DFT results

Within vdW-DF2, a chromium dopant on an aluminum site in delafossite CuAlO2 (R-3m) (substitution level 1/16) is found to have a theoretical largest eigenvalue gap in the neighborhood of the Fermi level of 2.032 eV and a theoretical energy separation between the highest filled and lowest empty states of 2.032 eV.
A neutral Sn vacancy (site 2 of 3) in Sn4Ge4SSe7 (Pm) (32-atom cell) was studied in r2SCAN0, where its theoretical largest eigenvalue gap in the neighborhood of the Fermi level equals 1.249 eV and its theoretical energy separation between the highest filled and lowest empty states equals 1.249 eV.
K4Cu2PSb (Amm2) was studied in HSEsol, where its theoretical largest eigenvalue gap in the neighborhood of the Fermi level equals 1.782 eV and its theoretical energy separation between the highest filled and lowest empty states equals 1.782 eV.
A neutral missing sodium atom in NaMg2AlS4 (I-42m) (64 atoms/cell) was studied in r²SCAN, where its theoretical largest eigenvalue gap in the neighborhood of the Fermi level equals 3.801 eV and its theoretical energy separation between the highest filled and lowest empty states equals 0.088 eV.
Within DFT-LDA, Zn substituting for Ga (site 2 of 2) in Ga5Al3As8 (P-4m2) (1 in 20) is found to have a theoretical largest eigenvalue gap in the neighborhood of the Fermi level of 0.750 eV and a theoretical energy separation between the highest filled and lowest empty states of 0.000 eV.
Measurements on undoped HfO2 (monoclinic, P21/c) find a band gap of 5.7 eV. Within GGA-PBEsol, Y substituting for Hf in monoclinic HfO2 (P21/c) (25% Y) is found to have a theoretical largest eigenvalue gap in the neighborhood of the Fermi level of 4.023 eV and a theoretical energy separation between the highest filled and lowest empty states of 0.000 eV.
Within HSE, YWN3 (R3c) is found to have a theoretical largest eigenvalue gap in the neighborhood of the Fermi level of 2.556 eV and a theoretical energy separation between the highest filled and lowest empty states of 2.556 eV.
Within r²SCAN, ZrTiGe2O8 (Cm) is found to have a theoretical largest eigenvalue gap in the neighborhood of the Fermi level of 3.455 eV and a theoretical energy separation between the highest filled and lowest empty states of 3.455 eV.
As measured, Li2SnS3 (C2/c) has a band gap of 2.38 eV. Within HSE, Li2SnS3 (C2/c) is found to have a theoretical largest eigenvalue gap in the neighborhood of the Fermi level of 2.400 eV and a theoretical energy separation between the highest filled and lowest empty states of 2.400 eV.
Ca2SbAt (R-3m) was studied in PBEsol0, where its theoretical largest eigenvalue gap in the neighborhood of the Fermi level equals 2.251 eV and its theoretical energy separation between the highest filled and lowest empty states equals 2.251 eV.
Experiment gives undoped CaO (Fm-3m) a band gap of 7.0 eV. Within DFT-LDA, an iridium dopant on a calcium site in CaO (substitution level 1/16) (remark: doubtful) is found to have a theoretical largest eigenvalue gap in the neighborhood of the Fermi level of 0.980 eV.
Cs2MoOBr5 (I4mm) was studied in TASK, where its theoretical largest eigenvalue gap in the neighborhood of the Fermi level equals 1.675 eV and its theoretical energy separation between the highest filled and lowest empty states equals 1.675 eV.
A neutral missing selenium atom (site 3 of 3) in Na2Nb2Se3S (P3m1) (32 atoms/cell) was studied in GW (G0W0 from HSE06), where its theoretical largest eigenvalue gap in the neighborhood of the Fermi level equals 0.878 eV and its theoretical energy separation between the highest filled and lowest empty states equals 0.878 eV.
In the lab, undoped Bi4Si3O12 (I-43d) shows an optical gap of 4.35 eV (single crystal, transmission cut-off wavelength). A tellurium dopant on a silicon site in Bi4Si3O12 (I-43d) (substitution level 1/6) was studied in DD-PBE0, where its theoretical largest eigenvalue gap in the neighborhood of the Fermi level equals 4.517 eV and its theoretical energy separation between the highest filled and lowest empty states equals 4.517 eV.
Within DSH, a neutral missing oxygen atom (site 4 of 5) in Ca2VMnO7 (Cm) (33 atoms/cell) is found to have a theoretical largest eigenvalue gap in the neighborhood of the Fermi level of 4.664 eV, a theoretical energy separation between the highest filled and lowest empty states of 4.664 eV, a total magnetic moment per cell of 8 μB and a maximum atom-resolved spin moment of 2.823 μB.
Within CAM-B3LYP, In2Ga2As3Sb (Pmm2) is found to have a theoretical largest eigenvalue gap in the neighborhood of the Fermi level of 1.755 eV and a theoretical energy separation between the highest filled and lowest empty states of 1.755 eV.
Within revTPSS, KLiSO4 (P63) is found to have a theoretical largest eigenvalue gap in the neighborhood of the Fermi level of 5.933 eV and a theoretical energy separation between the highest filled and lowest empty states of 5.933 eV.
Within HSE, a phosphorus dopant on a sulfur site in CsLiFeS2 (Cmme) (substitution level 1/12) (remark: doubtful: the cells may be in different spin or electronic states, so their differences needn't come from the stated change) is found to have a theoretical largest eigenvalue gap in the neighborhood of the Fermi level of 1.250 eV.
A neutral missing potassium atom in RbKPdBr4 (Pmmm) (28 atoms/cell) was studied in DD-r2SCANH (remark: doubtful: the k-mesh, or the interpolation on it, may be too coarse), where its theoretical largest eigenvalue gap in the neighborhood of the Fermi level equals 3.203 eV.
Within HSE, K2PbZrSe4 (P2/m) is found to have a theoretical largest eigenvalue gap in the neighborhood of the Fermi level of 0.983 eV and a theoretical energy separation between the highest filled and lowest empty states of 0.983 eV.
SbTeCl (P3m1) was studied in DFT-LDA, where its theoretical largest eigenvalue gap in the neighborhood of the Fermi level equals 0.838 eV and its theoretical energy separation between the highest filled and lowest empty states equals 0.838 eV.
Within vdW-DF-C09, ordered Sn0.5Ge0.5Te (C2) is found to have a theoretical largest eigenvalue gap in the neighborhood of the Fermi level of 0.224 eV and a theoretical energy separation between the highest filled and lowest empty states of 0.224 eV.
A zinc dopant on a cadmium site (site 1 of 2) in ordered Mg0.5Cd0.5Te (Cm) (substitution level 1/12) was studied in HSEsol, where its theoretical largest eigenvalue gap in the neighborhood of the Fermi level equals 2.390 eV and its theoretical energy separation between the highest filled and lowest empty states equals 2.390 eV.
A phosphorus dopant on a selenium site (next to 3 Cd and 3 Pb) in Pb4CdSe2Te3 (Cm) (substitution level 1/6) was studied in DFT-LDA, where its theoretical largest eigenvalue gap in the neighborhood of the Fermi level equals 0.333 eV and its theoretical energy separation between the highest filled and lowest empty states equals 0.000 eV.
Nb substituting for Pt in PtN2 (Pa-3) (1 in 8) was studied in N12-SX, where its theoretical largest eigenvalue gap in the neighborhood of the Fermi level equals 1.146 eV, its theoretical energy separation between the highest filled and lowest empty states equals 1.146 eV, its total magnetic moment per cell equals 1 μB and its maximum atom-resolved spin moment equals 0.758 μB.
A tellurium dopant on an arsenic site (site 5 of 7) in In7GaPAs7 (P1) (substitution level 1/14) was studied in HSE, where its theoretical largest eigenvalue gap in the neighborhood of the Fermi level equals 0.402 eV and its theoretical energy separation between the highest filled and lowest empty states equals 0.000 eV.
As measured, ZnSe0.5Te0.5 (alloy, F-43m) has a band gap of 2.3 eV. Within TASK, ordered ZnSe0.5Te0.5 (P3m1) is found to have a theoretical largest eigenvalue gap in the neighborhood of the Fermi level of 1.839 eV and a theoretical energy separation between the highest filled and lowest empty states of 1.839 eV.
Measurements on undoped Zn2SiO4 (willemite, R-3) find a band gap of 5.4 eV. Within DD-RSH-CAM, a cadmium dopant on a zinc site (site 2 of 3) in Zn2SiO4-V (Imma) (substitution level 1/8) is found to have a theoretical largest eigenvalue gap in the neighborhood of the Fermi level of 5.766 eV and a theoretical energy separation between the highest filled and lowest empty states of 5.766 eV.
Within HSE, In substituting for Zn (next to 4 S) in CdZn3S2Se2 (R3m) (1 in 12) is found to have a theoretical largest eigenvalue gap in the neighborhood of the Fermi level of 1.743 eV and a theoretical energy separation between the highest filled and lowest empty states of 0.000 eV.
Measurements on undoped CaSnO3 (R-3) find a band gap of 4.4 eV (powder, optical absorption). A hafnium dopant on a tin site in ilmenite-type CaSnO3 (substitution level 1/8) was studied in DD-RSH-CAM, where its theoretical largest eigenvalue gap in the neighborhood of the Fermi level equals 6.518 eV and its theoretical energy separation between the highest filled and lowest empty states equals 6.518 eV.
A neutral missing aluminum atom in AlNbO4 (F-43m) (24 atoms/cell) was studied in HSEsol, where its theoretical largest eigenvalue gap in the neighborhood of the Fermi level equals 5.152 eV, its theoretical energy separation between the highest filled and lowest empty states equals 0.594 eV, its total magnetic moment per cell equals 3 μB and its maximum atom-resolved spin moment equals 0.650 μB.
The neutral zinc self-interstitial in MgCdZn2Se4 (P3m1) (32 atoms/cell) was studied in TASK, where its theoretical largest eigenvalue gap in the neighborhood of the Fermi level equals 1.214 eV and its theoretical energy separation between the highest filled and lowest empty states equals 1.214 eV.